{"compound": "trimagnesium dibismuthide", "space_group": "R3̄c", "observed": "Mg3Bi2 (P-3m1): shear modulus = 13.4 GPa (resonant ultrasound spectroscopy), Young's modulus = 36 GPa (by resonant ultrasound spectroscopy)", "method": "PET-MAD-S 1.6 (machine-learned potential)", "arithmetic mean of the Voigt and Reuss shear moduli [GPa]": 16.54, "VRH Young's modulus [GPa]": 42.37, "second-order elastic constant C11 [GPa]": 77.36, "second-order elastic constant C12 [GPa]": 33.21, "second-order elastic constant C13 [GPa]": 14.60, "second-order elastic constant C33 [GPa]": 37.61}
{"compound": "Co₂Fe₂Mn", "space_group": "P1̄", "method": "MACE-MPA-0 (machine-learned potential)", "arithmetic mean of the Voigt and Reuss shear moduli [GPa]": 69.81, "VRH Young's modulus [GPa]": 181.7, "max. Γ phonon freq. (computed cell) [1/cm]": 262.7, "VRH Poisson's ratio": 0.301, "longitudinal sound velocity vl (polycrystalline) [km s⁻¹]": 5.470, "vt (polycrystal) [km s⁻¹]": 2.918}
{"compound": "Mn3Sn2", "space_group": "R-3m", "method": "MACE-MPA-0 (machine-learned potential)", "remark": "not the ground state", "arithmetic mean of the Voigt and Reuss shear moduli [GPa]": 42.63, "VRH Young's modulus [GPa]": 99.78, "second-order elastic constant C11 [GPa]": 124.6, "second-order elastic constant C12 [GPa]": 35.22, "second-order elastic constant C13 [GPa]": 5.78, "second-order elastic constant C33 [GPa]": 115.1}
{"compound": "ordered Cd₀.₈Zn₀.₂Se₀.₂Te₀.₈", "space_group": "Cm", "method": "PET-MAD-S 1.6 (machine-learned potential)", "arithmetic mean of the Voigt and Reuss shear moduli [GPa]": 15.12, "VRH Young's modulus [GPa]": 40.39, "VRH Poisson's ratio": 0.336, "longitudinal sound velocity vl (polycrystalline) [km s⁻¹]": 3.285, "vt (polycrystal) [km s⁻¹]": 1.635, "Debye temperature from elastic constants [K]": 171.3}
{"compound": "UZrS₂Se₂", "space_group": "Pmn2₁", "method": "MACE-MPA-0 (machine-learned potential)", "arithmetic mean of the Voigt and Reuss shear moduli [GPa]": 41.46, "VRH Young's modulus [GPa]": 109.0, "max. Γ phonon freq. (computed cell) [1/cm]": 287.6, "E_mix (ref. USSe and ZrSSe, both Pnma) [meV/atom]": 29.69, "VRH Poisson's ratio": 0.314, "longitudinal sound velocity vl (polycrystalline) [km s⁻¹]": 4.496}
{"compound": "IrCaP", "space_group": "P2₁3", "method": "PET-MAD-S 1.6 (machine-learned potential)", "arithmetic mean of the Voigt and Reuss shear moduli [GPa]": 23.12, "VRH Young's modulus [GPa]": 64.80, "second-order elastic constant C11 [GPa]": 126.1, "second-order elastic constant C12 [GPa]": 101.7, "second-order elastic constant C44 [GPa]": 35.39, "VRH Poisson's ratio": 0.402}
{"compound": "Ti2V4W3", "space_group": "P-3m1", "method": "MACE-MPA-0 (machine-learned potential)", "arithmetic mean of the Voigt and Reuss shear moduli [GPa]": 44.77, "VRH Young's modulus [GPa]": 125.1, "second-order elastic constant C11 [GPa]": 264.9, "second-order elastic constant C12 [GPa]": 167.3, "second-order elastic constant C13 [GPa]": 179.6, "second-order elastic constant C33 [GPa]": 235.4}
{"compound": "MnCuFeGe3", "space_group": "Imma", "method": "PET-OMat-S (machine-learned potential)", "arithmetic mean of the Voigt and Reuss shear moduli [GPa]": 67.55, "VRH Young's modulus [GPa]": 170.1, "max. Γ phonon freq. (computed cell) [1/cm]": 330.2, "E_mix (ref. Mn₂FeGe₃ and Cu₂FeGe₃, both Cmmm) [meV/atom]": 10.61, "VRH Poisson's ratio": 0.259, "longitudinal sound velocity vl (polycrystalline) [km s⁻¹]": 5.349}
{"compound": "InZnAgPd", "space_group": "F4̄3m", "method": "PET-OMat-S (machine-learned potential)", "arithmetic mean of the Voigt and Reuss shear moduli [GPa]": 15.70, "VRH Young's modulus [GPa]": 44.72, "second-order elastic constant C11 [GPa]": 103.6, "second-order elastic constant C12 [GPa]": 95.95, "second-order elastic constant C44 [GPa]": 36.01, "VRH Poisson's ratio": 0.424}
{"compound": "ordered Cs₀.₅K₀.₅OsF₆", "space_group": "R3̄m", "method": "SevenNet-0 (machine-learned potential)", "arithmetic mean of the Voigt and Reuss shear moduli [GPa]": 6.48, "VRH Young's modulus [GPa]": 17.22, "second-order elastic constant C11 [GPa]": 28.30, "second-order elastic constant C12 [GPa]": 14.29, "second-order elastic constant C13 [GPa]": 8.39, "second-order elastic constant C33 [GPa]": 31.26}
{"compound": "ZrSrAs₂O₈", "space_group": "C2/m", "method": "PBE0-1/3", "arithmetic mean of the Voigt and Reuss shear moduli [GPa]": 37.26, "VRH Young's modulus [GPa]": 91.49, "VRH Poisson's ratio": 0.228, "longitudinal sound velocity vl (polycrystalline) [km s⁻¹]": 5.025, "vt (polycrystal) [km s⁻¹]": 2.983, "Debye temperature from elastic constants [K]": 398.0}
{"compound": "Y4Pt4GaSn", "space_group": "P4/m", "method": "PET-OMAD-S (machine-learned potential)", "arithmetic mean of the Voigt and Reuss shear moduli [GPa]": 32.84, "VRH Young's modulus [GPa]": 89.14, "max. Γ phonon freq. (computed cell) [1/cm]": 200.2, "VRH Poisson's ratio": 0.357, "longitudinal sound velocity vl (polycrystalline) [km s⁻¹]": 3.750, "vt (polycrystal) [km s⁻¹]": 1.768}